Calculations on CsMnSe2 in No. 119 with r²SCAN (remark: doubtful; without LO-TO splitting) yield a highest phonon wavenumber at q = 0 (without LO–TO splitting) of 241 cm^-1.

In experiments on Fe3Ge (Pm-3m), the ordered moment is 2.2 μB (for Fe, by magnetisation measurements). Calculations on L12 Fe3Ge with r2SCAN+SOC yield a DOS within ~0.2 eV of E_F of 0.401 states/eV per atom, a largest atomic spin magnetic moment of 2.693 Bohr magnetons and a maximum absolute site-resolved orbital moment m_orb of 0.054 Bohr magnetons.

With r²SCAN, we obtain for Co6In2CN in No. 225 a formation enthalpy of 0.01 eV atom⁻¹.

With SevenNet-0 (machine-learned potential), we obtain for CoNiW2P4 in No. 164 an elastic stiffness coefficient c44 of 87.90 GPa, a Poisson's ratio ν_H in the Hill approximation of 0.400, a v_L (polycrystal) of 4.961 km/s, an aggregate shear-wave velocity V_S of 2.022 km/s and a Debye temperature from elastic constants of 286.3 K.

With HSE, we obtain for TaW2Mo5 in No. 139 a DOS within ~0.2 eV of E_F of 0.407 states/eV per atom.

As measured, unstrained AgBC4N4 (cubic, P-43m) has a density of 1.964 g/cm³ (X-ray density). With r²SCAN, we obtain for AgBC4N4 in No. 215 (uniaxial [001] strain of -2%) a density of 1.955 g cm⁻³, an average nearest-neighbor distance ⟨d_NN⟩ of 1.303 Å, a smallest first-neighbour distance of carbon of 1.150 Å, a largest C–ligand distance in the first coordination shell of 1.150 Å and a mean strain normal to the load axis of 0.954 %.

Calculations on Sc2MnNi2Sn in No. 164 with AM05 (remark: doubtful: it includes the strain energy of another functional's geometry) yield a formation enthalpy of -0.34 eV atom⁻¹.

With r²SCAN, we obtain for Ba3Sb2O8 in No. 166 (biaxial ε_∥ = -2.4%, (0001) plane) a lowest zone-center optical phonon frequency (negative if imaginary) of -36.02 cm^-1.

Calculations on La5YO9 in P31m with SevenNet-0 (machine-learned potential) yield a lowest zone-center optical phonon frequency (negative if imaginary) of 65.13 cm^-1.

Calculations on HfVSnS6 in No. 146 with LDA yield a DOS within ~0.2 eV of E_F of 0.367 states/eV per atom.

Calculations on Bi3SbS4Br4 in No. 1 (ε_biax = +2.4% in the (100) plane, all other strains zero) with r2SCAN+D3(BJ) yield an average nearest-neighbor distance ⟨d_NN⟩ of 2.698 Å, a smallest first-neighbour distance of antimony of 2.471 Å and a largest Sb–ligand distance in the first coordination shell of 2.552 Å.

With GGA-PBEsol, we obtain for GaAl6P7 in No. 160 a volume of 20.4 Å³/atom.